DFT results

Crystal  Space group  System  Functional  Remark  Result  observed
TiZnSb  P4/nmm  -  PET-OMat-S (machine-learned potential)  -  bulk modulus 75 GPa  -
VIrRhZn  Imm2  -  MACE-MPA-0 (machine-learned potential)  -  highest phonon frequency at q = 0 for the cell used in the calculation 209.8 cm^-1  -
BeMn₂O₃  Imm2  -  DFT (PBEsol)  not the ground state; without LO-TO splitting  highest Γ-point phonon frequency 706 cm^-1  -
nitrogen(IV) oxide  P1̄  pressure: 4 GPa  optB86b-vdW  -  volume per atom 10.7 Å3/atom  NO2 (P21/c) at ambient pressure: volume 13.54 Å³/atom (228 K, diffraction)
Ge₂C  I4̄m2  -  HISS  without LO-TO splitting  highest Γ-point phonon frequency 703 cm^-1  -
Mg2Hg3Te5  I-4m2  -  DFT (PBEsol)  -  volume per atom 34.0 Å3/atom  -
Co3InN  Pm-3m  -  hybrid DFT (HSE06)  -  net magnetic moment μ 0.65 Bohr magnetons per atom  -
In₃AsSb₂  P3m1  -  DFT (PBEsol)  -  formation enthalpy -0.10 eV per atom  -
ordered Al₀.₅Ga₀.₅N  P4̄m2  4/4 superlattice  PET-OMat-S (machine-learned potential)  -  volume per atom 11.2 Å3/atom  -
VNO  I4₁md  -  optB88-vdW  -  electron effective mass 0.43 m_e  -
face-centered cubic platinum  -  uniaxial strain ∥ [111]: +3%  DFT (r2SCAN)  -  cell length a 3.952 Å; ρ 21.01 g/cm3; average nearest-neighbour interatomic distance 2.756 Å; min. Pt–1NN distance 2.756 Å; distance from platinum to the furthest atom in its first coordination sphere 2.832 Å; average transverse strain -1.067 %  unstrained Pt (Fm-3m): density 21.45 g/cm³ (pure); unstrained Pt (fcc, Fm-3m): a = 3.91 Å (X-ray diffraction)
AgSn₂P₃  Cc  -  PET-OMat-S (machine-learned potential)  -  softest optical mode frequency at q = 0 (negative if unstable) 34.85 cm^-1  -
Zn₄RhCu  I4/mmm  -  DFT (PBEsol)  -  polycrystalline shear modulus in the Voigt-Reuss-Hill approximation 49.26 GPa; Hill-averaged Young's modulus 128.7 GPa; Poisson's ratio (Voigt–Reuss–Hill average) 0.307  -
YSc₃Zn₄  P4/mmm  -  SevenNet-0 (machine-learned potential)  -  polycrystalline shear modulus in the Voigt-Reuss-Hill approximation 18.68 GPa; Hill-averaged Young's modulus 51.42 GPa; c11 95.22 GPa; c12 51.73 GPa; c13 60.12 GPa; c33 88.50 GPa  -
Hf₃VSi₂  Cmmm  -  DFT (PBEsol)  doubtful: the average over energy may be far from the value at the Fermi level itself, and can even change the other way  near-Fermi-level density of states (DOS, window half-width ≈ 0.4 eV) 0.682 states/eV per atom  -
GaBP₂  R3m  -  PET-MAD-S 1.6+D3(BJ) (machine-learned potential)  -  c44 75.78 GPa; Poisson's ratio (Voigt–Reuss–Hill average) 0.211; calculated Vickers hardness (empirical relation) 12.40 GPa; polycrystalline longitudinal sound velocity 7.671 km/s; transverse wave speed c_T in a polycrystalline solid 4.641 km/s; Debye temperature derived from elastic moduli 612.4 K  -